DFT results

* orthorhombic Ge2MgSr (Pnma): r²SCAN cell volume per atom 24 Å³/atom
* rhombohedral Bi2O3 (R3): r²SCAN cell volume per atom 19 Å³/atom [expt.: Bi2O3 (P-421c): volume 16.91 Å³/atom (diffraction)]
* orthorhombic Al2O5Sn (Cmcm): r2SCAN+rVV10 cell volume per atom 11 Å³/atom
* orthorhombic B2CLiN (Pnma): r²SCAN cell volume per atom 6 Å³/atom
* orthorhombic GeSc3 (Cmcm): r²SCAN cell volume per atom 22 Å³/atom
* monoclinic CaSn2 (C2/m): r2SCAN+rVV10 cell volume per atom 27 Å³/atom
* hexagonal BHf4Ni (P6_3/mmc): r²SCAN cell volume per atom 18 Å³/atom
* CaPtOF2 (P21/c): r²SCAN cell volume per atom 13 Å³/atom
* orthorhombic Ca2In2O5 (Cmcm), without spin polarization: r²SCAN cell volume per atom 13 Å³/atom
* orthorhombic As2Au2BaSr (Pnnm): r2SCAN+rVV10 cell volume per atom 26 Å³/atom
* triclinic BeGeTe6W2 (P-1): r2SCAN+rVV10 cell volume per atom 27 Å³/atom
* orthorhombic Ca2Ga2O5 (Ima2): r2SCANh cell volume per atom 12 Å³/atom
* tetragonal Dy2Eu3Si3 (I4/m): r²SCAN cell volume per atom 26 Å³/atom
* ThTi6N2 (P-421m): r²SCAN cell volume per atom 16 Å³/atom
* triclinic AgAsGa2 (P1): r2SCAN+rVV10 cell volume per atom 20 Å³/atom
* tetragonal NiPd2 (P4/mmm): r²SCAN cell volume per atom 14 Å³/atom